Simulation summary

Formula & Symmetry & Theory & V/N [Å³/atom] & experiment \\
\hline
α-zirconium & - & MEAM (force field) & 23.2 & volume 23.28 Å³/atom (diffraction) \\
titanium orthosilicate & Pmc2$_{1}$ & rigid-ion Morse (force field) & 19.0 & - \\
HgCdTe$_{2}$ & P3m1 & r2SCAN & 35.4 & - \\
CdZn$_{3}$LaNaP$_{4}$ & Pm & PBEsol & 19.8 & - \\
NbYSi$_{4}$ & Amm2 & PET-OMAD-S (machine-learned potential) & 16.8 & - \\
rutile rhodium dioxide & - & PBE & 10.6 & - \\
Ni & Fm-3m & SevenNet-0 (machine-learned potential) & 10.8 & volume 10.94 Å³/atom (diffraction) \\
thortveitite-type indium germanate & C2/m & LDA & 12.7 & volume 12.73 Å³/atom (300 K, diffraction) \\